Computed values

RhPd (P4/mmm), ε_[110] = -1.2%, uniaxial / rVV10 / calculated band gap 0.00 eV
cubic zinc(II) selenide, ε_[111] = +2%, uniaxial / GW (G₀W₀@PBE) / calculated band gap 2.25 eV [measured: ZnSe (F-43m): band gap 2.7 eV (p-type)]
La2PdCuSb4 (P-4m2), strained +1.5% in shear between [110] and [001] / DFT (PBEsol) / calculated band gap 0.00 eV
HgMg2S2Se (P3m1) / PBE+D3(BJ) / calculated band gap 1.04 eV
Rb4SnO4 (P-1) / PBEsol0 / calculated band gap 4.32 eV
cubic diamond (carbon), +2% biaxial (001) strain at constant perpendicular cell length / RPBE / calculated band gap 3.58 eV [measured: unstrained C (diamond, Fd-3m): band gap 5.47 eV]
HfWO5 (Pmn21) / DFT (r2SCAN) / calculated band gap 1.21 eV
TiO2 (titania) (Fm-3m), in the ZrO2 lattice / DFT (r2SCAN) / calculated band gap 1.31 eV [measured: unstrained TiO2 (phase not stated): band gap 3.0 eV (bulk)]
Ni3Cu3Sn2 (Pm), ε_[100] = -1%, uniaxial / rev-vdW-DF2 / calculated band gap 0.00 eV
In2PAs (I-42d) / SCAN / calculated band gap 0.47 eV
BP (P-6m2) / r2SCAN+rVV10 / calculated band gap 0.00 eV [measured: BP (F-43m): band gap 2.0 eV (298 K)]
ScGaN2 (P4/mmm), ε_[110] = +0.8%, uniaxial / optB88-vdW / calculated band gap 0.00 eV